Simulation summary

rhombohedral Cs4HfSnCl12 in R-3m, biaxial ε∥ = -3%, (10-10) plane by PET-OMat-S (machine-learned potential) -> average volume per atom 33.3 Å³ per atom
cubic Cu2O in Pn-3m, biaxial ε∥ = +2.4%, (001) plane by PET-OMAD-S (machine-learned potential) -> ΔE vs. the undeformed cell 0.129 meV atom⁻¹, mean biaxial stress (tension positive) 0.127 GPa
Li7Mg in P-6m2, +2.4% biaxial strain in the (0001) plane by MACE-MPA-0 (machine-learned potential) -> ΔE vs. the undeformed cell 2.398 meV atom⁻¹, mean biaxial stress (tension positive) 0.777 GPa
M'-type YTaO4 by RPBE -> theoretical Eg (direct) 4.428 eV [lab value: YTaO4 (C2/c): optical gap 5.0 eV (single crystal, absorption edge from Tauc plots of polarized transmittance)]
PbO in Fm-3m by PBE+U -> bulk elastic modulus 84 GPa [lab value: PbO (massicot, Pbcm): bulk modulus 22.7 GPa (single crystal, isothermal, single-crystal XRD compression)]
Ba2FeMoSe6 in I4/m, at 1.5 GPa by r2SCAN+rVV10 -> theoretical band-gap energy 0.00 eV
cubic CdSe in Fm-3m, relaxed from the rocksalt structure by LDA (VWN) (remark: doubtful) -> density of states within about 0.4 eV of the Fermi energy 0.203 states/eV per atom
monoclinic Na3In2Cl5 in C2/m, cell parameters taken from Na3Ag2Cl5 by PBE (remark: doubtful) -> hole effective mass (harmonic mean over directions) 1.219 m_0
monoclinic Pb2MnB2O6 in P21/c by r2SCAN -> maximum spin magnetic moment on a single atom 4.520 Bohr magnetons
monoclinic HfNiGeSi in Pm, biaxial ε∥ = -2.4%, (001) plane by PET-OMat-S (machine-learned potential) -> ΔE vs. the undeformed cell 9.891 meV atom⁻¹, mean biaxial stress (tension positive) -4.409 GPa
orthorhombic ScCoSi in Pnma by MACE-MPA-0 (machine-learned potential) -> average volume per atom 14.6 Å³ per atom
SnGeSb4Se8 in Cm by PBE -> average volume per atom 29.2 Å³ per atom
orthorhombic Co4NiSi10 in Immm by PBE (remark: doubtful: it includes the strain energy of another functional's geometry) -> heat of formation -0.45 eV per atom
orthorhombic Ag5InSnSb in Pmm2, biaxial ε∥ = -3%, (001) plane by PBEsol -> average volume per atom 19.4 Å³ per atom
GaAlN2 in P3m1 by PBEsol -> elastic stiffness constant C33 377.6 GPa, elastic stiffness constant C44 99.17 GPa, VRH Poisson's ratio 0.257, Vickers hardness predicted by an empirical model 17.11 GPa, polycrystalline longitudinal elastic wave velocity vl 8.551 km s⁻¹, transverse acoustic velocity vT in polycrystalline form 4.888 km s⁻¹
TaMoS4 in P-6m2 by PET-OMat-S (machine-learned potential) (remark: doubtful: it includes the strain energy of another functional's geometry) -> heat of formation -0.95 eV per atom
MgMnO3 ilmenite by SevenNet-0 (machine-learned potential) (remark: not the ground state) -> elastic stiffness constant C44 58.46 GPa, VRH Poisson's ratio 0.305, polycrystalline longitudinal elastic wave velocity vl 7.520 km s⁻¹, transverse acoustic velocity vT in polycrystalline form 3.980 km s⁻¹, elastic Debye temperature θD 612.8 K
trigonal MnPt2Co in P3m1 by PBEsol (remark: not the ground state) -> heat of formation 0.05 eV per atom
orthorhombic TaNi3, under uniaxial strain of +0.5% in the [001] direction by PBEsol -> theoretical band-gap energy 0.00 eV
CoZr2O5 in Cmcm by PBE+U -> heat of formation -3.22 eV per atom
CaMg2Bi2 in P-3m1, -1.5% uniaxial strain along [0001] by r2SCAN -> a-axis lattice constant 4.760 angstrom, c-axis lattice parameter 7.590 angstrom, density 5.648 g/cm^3, average nearest-neighbour interatomic distance 2.995 angstrom, shortest Ca–X distance (X in the first shell) 3.303 angstrom, longest Ca–neighbour distance in the first coordination sphere 3.303 angstrom [lab value: unstrained CaMg2Bi2 (Al2CaSi2 type, P-3m1): density 5.8 g/cm³ (direct density measurement); unstrained CaMg2Bi2 (P-3m1): a = 4.73, c = 7.68 Å (diffraction)]
wurtzite CdTe in P63mc by PET-OMat-S (machine-learned potential) -> heat of formation -0.46 eV per atom [lab value: CdTe (F-43m): formation enthalpy -102 kJ/mol (293 K)]
monoclinic Re2WMoTe8 in Pm by PBE+D3(BJ) -> a-axis lattice constant 6.290 angstrom, b-axis lattice constant 3.409 angstrom, c-axis lattice parameter 13.64 angstrom, density 9.537 g/cm^3, average nearest-neighbour interatomic distance 2.692 angstrom, lattice parameter β (conventional cell) 95.34 °
rhombohedral Se in R-3 by HSE06 -> theoretical Eg (direct) 2.322 eV [lab value: Se (P3221): smallest direct gap 1.95 eV (at an unstated temperature)]